Computed values

Q: What does DFT (r2SCAN) give for orthorhombic O3SrZr [Pnma]?
A: The volume is 13.9 Å³ per atom.
As measured, O3SrZr (Pnma) has a volume of 13.79 Å³/atom (diffraction).

Task: estimate the hybrid DFT (HSE06) result for a native sulfur interstitial in ordered ZnSe0.2S0.8 [I-4m2].
Answer: transition level above valence band (+1/0) 0.42 eV, transition level below conduction band (+1/0) 2.62 eV, transition level above valence band (0/-2) 3.04 eV and transition level below conduction band (0/-2) 0.01 eV

Q: What does r²SCAN with HSE06 band edges give for a missing tantalum atom in Ca4O9Ta2 [P21/c] (on the 4e position, fractional coordinates 0.17, 0.51, 0.34)?
A: The transition level above valence band (-3/-5) is 3.07 eV and the transition level below conduction band (-3/-5) is 2.51 eV.

Task: estimate the r²SCAN with HSE06 band edges result for magnesium replacing praseodymium in LiO2Pr [P21/c] (growth conditions giving the lowest defect formation energy).
Answer: formation energy with Fermi level at valence band top (charge +1) 2.00 eV, formation energy with Fermi level at valence band top (charge 0) 2.49 eV and formation energy with Fermi level at valence band top (charge -1) 3.31 eV

Q: What does r²SCAN with HSE06 band edges give for Si on V's site in BaZn3V2O8(OH)2 [R-3m] (remark: further charges may be stable; By its imaginary polar vibration the perfect crystal would distort at 0 K, and these numbers are for the undistorted form)?
A: The zero phonon line (electron capture at charge 0) is 3.45 eV, the relaxation energy (electron capture at charge 0) is 1.26 eV, the mean phonon energy (electron capture at charge 0) is 109 meV, the classical barrier to nonradiative capture (electron capture at charge 0) is 0.95 eV, the emission peak if radiative (electron capture at charge 0) is 2.19 eV and the emission width at 300 K (electron capture at charge 0) is 0.89 eV.

Q: What does hybrid DFT (HSE06) give for the (001) surface of MgMo2O7 [P21/c] (ending in O over O and MgO2, from the bulk band edges)?
A: The electron affinity is 3.48 eV.

Q: What does hybrid DFT (HSE06) give for F on O's site in wurtzite BeO [P63mc]?
A: The net spin moment (charge +1) is 0 μB and the net spin moment (charge -1) is 0 μB.

Task: estimate the DFT (r2SCAN) result for NiP2W (0001) [P63/mmc] (outermost layer half a plane of Ni, subsurface P).
Answer: tensile surface stress averaged over directions 2.9 N/m

Q: What does DFT (r2SCAN) give for Ga2PtTi3 (100) [P4/mmm] (outermost layer PtGa2, subsurface 3 Ti and, on the other side, outermost layer 3 Ti, subsurface PtGa2)?
A: The mean surface energy is 2.13 J/m² and the mean tensile surface stress averaged over directions is 2.0 N/m.

Q: What does r²SCAN+rVV10 with HSE06 band edges give for F on S's site in BiInS3 [Pnma] (site 4c at 0.5 0.25 0.12, in the growth that favours it most)?
A: The formation energy with Fermi level in mid gap is -0.16 eV.

Q: What does DFT (r2SCAN) give for Ba3BiIr2O9 [C2/c]?
A: The energy above hull is 7 meV/atom, the cohesive energy is 5.10 eV/atom, the density is 8.45 g/cm³ and the formation energy with spin-orbit coupling is -1.865 eV/atom.

Q: What does hybrid DFT (HSE06) give for Hg vacancy in HgCd2Se3 [Cc]?
A: The transition level above valence band (+2/0) is 0.45 eV, the transition level below conduction band (+2/0) is 0.49 eV, the transition level above valence band (0/-2) is 0.55 eV and the transition level below conduction band (0/-2) is 0.39 eV.

Task: estimate the DFT (r2SCAN) result for TaV4W (100) [F-43m] (outermost layer half a plane of V, subsurface Ta and, on the other side, outermost layer half a plane of V, subsurface W).
Answer: mean surface energy 3.44 J/m² and mean tensile surface stress averaged over directions 4.4 N/m

Task: estimate the r²SCAN with HSE06 band edges result for lithium replacing strontium in feldspar-type Ga2O8Si2Sr (remark: further charges may be stable).
Answer: unpaired electrons (charge 0) 1 and unpaired electrons (charge -1) 0.00

Task: estimate the DFT (r2SCAN) result for Ir2MgTa (101) [I4/mmm] (outermost layer half a plane of Mg, subsurface Ir).
Answer: surface energy 2.52 J/m²

Q: What does DFT (r2SCAN) give for As2BaO8Sn (11-2) [C2/m] (outermost layer O, subsurface O and O)?
A: The surface energy is 0.68 J/m².